Simulation summary

When raspite-type lead tungstate (uniaxial strain ∥ [100]: +1%) is calculated with DFT-PBE, the atomic volume is 16 Å^3/atom. Measurements on unstrained PbWO4 (P21/c) find a volume of 14.89 Å³/atom (diffraction). When TaSbO5 (I4mm, tetragonal) (at a pressure of 7.5 GPa) is calculated with DFT-r2SCAN, the me* is 1.24 mₑ. We ran TPSS on PtVS4 (P2/m, monoclinic) (at a pressure of 6 GPa) and found that its near-Fermi-level density of states (DOS, window half-width ≈ 0.2 eV) is 0.428 states/eV per atom, its DOS spin polarization near EF is 71.24 % and its largest local magnetic moment (spin contribution) is 1.178 μB. When Al2InNAs2 (Imm2, orthorhombic) is calculated with DFT-r2SCAN, the calculated density is 4.687 g cm⁻³, the average distance from each atom to its closest neighbor is 2.258 Å, the a-axis lattice constant is 3.747 Å, the b lattice parameter is 3.926 Å, the cell length c is 16.02 Å and the N-site bond length averaged over the 4 nearest neighbours is 2.151 Å. We ran PBE+D3(BJ) on MoW3S8 (Imm2, orthorhombic) (under biaxial strain of -1% in the (010) plane) and found that its a-axis lattice constant is 3.122 Å, its b lattice parameter is 24.33 Å, its cell length c is 5.408 Å, its calculated density is 7.307 g cm⁻³, its average distance from each atom to its closest neighbor is 2.399 Å and its shortest bond length from Mo to its first coordination sphere is 2.395 Å. When zirconium nitride (ZrN) (P63/mmc, hexagonal) (+1% strain along [0001], no Poisson relaxation) is calculated with SevenNet-0 (machine-learned potential), the elastic strain energy is 1.938 meV per atom and the uniaxial stress (+ tensile, − compressive) is 4.846 GPa. When silver (Ag) is calculated with DFT-r2SCAN (remark: doubtful), the energy relative to the R-3m phase is 1.92 meV per atom. We ran DFT-PBEsol on Fe2AsI (P-6m2, hexagonal) (same cell size and shape as Fe2AsBr) and found that its magnetization M is 0.9 μB/atom. We ran DFT-PBE on indium(I) iodide (InI) (Cmcm, orthorhombic) and found that its B0 is 11 GPa. When Cu3Mn2 (C2/m, monoclinic) (under biaxial strain of +2% in the (001) plane) is calculated with DFT-PBEsol, the atomic volume is 12 Å^3/atom. When In4CuPd (I422, tetragonal) is calculated with DFT-PBE, the near-Fermi-level density of states (DOS, window half-width ≈ 0.2 eV) is 0.416 states/eV per atom. We ran DFT-PBE on VMo2Ta3C6 (Pm, monoclinic) (under biaxial strain of -3% in the (100) plane) and found that its atomic volume is 10 Å^3/atom.